Computed values

- monoclinic BaSnO2 [P21/c]: HSE06 atomic volume 19.8 Å^3/atom
- cubic Lu3Au3Sb4 [I-43d]: r²SCAN atomic volume 23.5 Å^3/atom
- Li4Sr3Ge2N6 [C2/m]: r2SCANh atomic volume 12.8 Å^3/atom; vs lab value: volume 12.94 Å³/atom (diffraction)
- baddeleyite-type tantalum oxide nitride: r2SCAN+rVV10 bulk modulus B_0 299 GPa
- V6O13 [C2/m]: r2SCAN+U modulus of rigidity (G) 74 GPa, elastic modulus (E) 194 GPa
- tetragonal lanthanum oxide bromide [P4/nmm]: rev-vdW-DF2 mass density 6.13 g/cm^3, decomposition energy (negative if stable) -167 meV atom⁻¹; vs lab value: density 6.11 g/cm³ (PbFCl type, X-ray density from lattice constants, X-ray diffraction)
- rhombohedral CaGa10O16 [R3m]: r²SCAN lattice thermal conductivity along the a axis at 300 K from the Boltzmann transport equation with r2SCAN 3.91 W/mK, r2SCAN lattice thermal conductivity κ_L in the b direction at 300 K from the phonon Boltzmann equation 3.91 W/mK, phonon thermal conductivity along the c axis at 300 K from r2SCAN Boltzmann transport calculations 5.32 W/mK, phonon mean free path at 50% cumulative lattice thermal conductivity at 300 K (BTE, r2SCAN) 28.3 nm, mean κ_lat at 300 K with no phonon–isotope scattering (r2SCAN phonon BTE) 4.39 W/mK, 4-phonon to total scattering rate ratio for heat-carrying modes (phonon BTE, r2SCAN, 300 K) 10.7 %
- tetragonal FeNi15Zn4 [P4/mmm]: r²SCAN mass density 9.06 g/cm^3, decomposition energy (negative if stable) 16 meV atom⁻¹, cohesive energy 4.13 eV per atom, DOS at the Fermi level 0.62 per eV per atom